Computed values

We ran PBEsol on Cr3RhN [Pm-3m] and found that its computed band gap is 0.0 eV. We ran r2SCAN on Ni3(AsO4)2 [Cmce] (remark: the magnetic order is undecided) and found that its largest atomic moment is 1.66 μB, its magnetisation is 0.17 T and its lead of parallel spins over the best other order is -7 meV per magnetic atom. We ran HSEsol on tetragonal rutile SnO2 and found that its computed least direct gap is 3.07 eV, its density is 7.09 g/cm³ and its energy above competing phases is -509 meV/atom. As measured, it has a band gap of 3.6 eV (tetragonal) and a density of 6950 kg/m³, or 6.95 g/cm³ (tetragonal, 293 K). We ran r²SCAN+U on LiMn3O(PO4)3 [P2_1/m] and found that its largest atomic moment is 3.44 μB, its magnetisation is 0.00 T and its lead of parallel spins over the best other order is -2 meV per magnetic atom. When Hg2CdSeS2 [I-4m2] is calculated with r²SCAN+rVV10, the formation energy is -0.4 eV/atom. We ran r2SCAN on Ho3Ni6Ga2 [Im-3m] and found that its volume is 15 Å³/atom. When delafossite AgFeO2 [R-3m] is calculated with HSE06, the magnetic moment is 1.2 μB/atom. We ran r2SCAN on the (21-30) face of hexagonal ReB2 and found that its work function is 4.8 eV. When Li2Ta4O11 [R-3c] is calculated with r2SCAN, the shear modulus is 53 GPa and the Young's modulus is 143 GPa. When Ni2PtSi4 [C2/m] is calculated with r2SCAN, the bulk modulus is 178 GPa. When johachidolite (CaAlB3O7) is calculated with HSE06, the computed band gap is 7.3 eV. When the (01-12) face of Mg2Sc2Ti2O9 [P-3c1] is calculated with r²SCAN+U+rVV10, the surface energy is 1.6 J/m2. We ran the study of a defect (r²SCAN, against HSE06's band edges) on Cr on Y's site in Y2WO6 [P2/c] and found that its defect's formation energy in mid-gap, under the growth that favours it is 1.16 eV. We ran r2SCAN on Y3Ge5 [P-62c] (remark: with most of the surface rearranged) and found that its mean surface energy of the equilibrium shape is 0.892 J/m², its share of the equilibrium shape on its main form of face is 68 %, its flatness of the equilibrium shape is 1, its elongation of the equilibrium shape is 1.17, its sphericity of the equilibrium shape is 0.93 and its formation energy of a 5 nm particle is -0.620 eV per atom. We ran r²SCAN with spin-orbit coupling on In24Al8AsP31 [R3m] and found that its split-off energy of the valence edge in r2SCAN is 0.105 eV, its spin splitting at the valence edge in r2SCAN is 0.000 meV, its linear coefficient of the valence edge's spin splitting in r2SCAN is 0.01 eV Å, its share of Rashba's pattern in the valence edge's spins in r2SCAN is 0.00 % and its spin splitting at the conduction edge in r2SCAN is 0.000 meV. When Heusler YbAu2In is calculated with r²SCAN+rVV10, the volume is 20 Å³/atom. As measured, YbAu2In (Fm-3m) has a volume of 20.18 Å³/atom (diffraction).